[DD-RSH-CAM with spin-orbit coupling] AgIn5Se8 [P-42m, no. 111]: calculated electronic band gap = 1.5 eV [experiment: band gap 1.1 eV (polycrystal, UV-vis absorption edge)]
[evGW0] KZn2(BO3)Br2 [R32]: calculated electronic band gap = 7.2 eV [experiment: optical gap 6.01 eV (UV absorption edge)]
[DFT-HSE06] La3O12Sc4Y [Pm, no. 6]: calculated electronic band gap = 6.0 eV
[DFT-HSE06] trirutile O6Ta2Zn: calculated electronic band gap = 4.5 eV [experiment: O6Ta2Zn (Pbcn): band gap 4.36 eV]
[DD-RSH-CAM with spin-orbit coupling] AlGeTe [R-3m]: calculated electronic band gap = 1.5 eV
[DD-r2SCANH with spin-orbit coupling] BaBi2Nb2O9 [I4/mmm, no. 139]: calculated electronic band gap = 3.2 eV [experiment: band gap 3.3 eV (tetragonal)]
[r2SCANh] HgS4Zn3 [Pmn2_1, no. 31]: calculated electronic band gap = 2.4 eV
[r2SCAN+rVV10] BaSrCaWO6 [Cm]: calculated electronic band gap = 3.5 eV
[DFT-HSE06] O6Sn2Ti [P4_2/mnm, no. 136]: calculated electronic band gap = 3.6 eV
[GW (G0W0@r2SCAN)] AcAlO3 [Pm-3m, no. 221], start: r²SCAN: calculated electronic band gap = 6.2 eV
[DFT-HSE06] Sr4GaON3 [Pbca]: calculated electronic band gap = 2.3 eV
[evGW0] double perovskite AlCa2O6Ta: calculated electronic band gap = 7.0 eV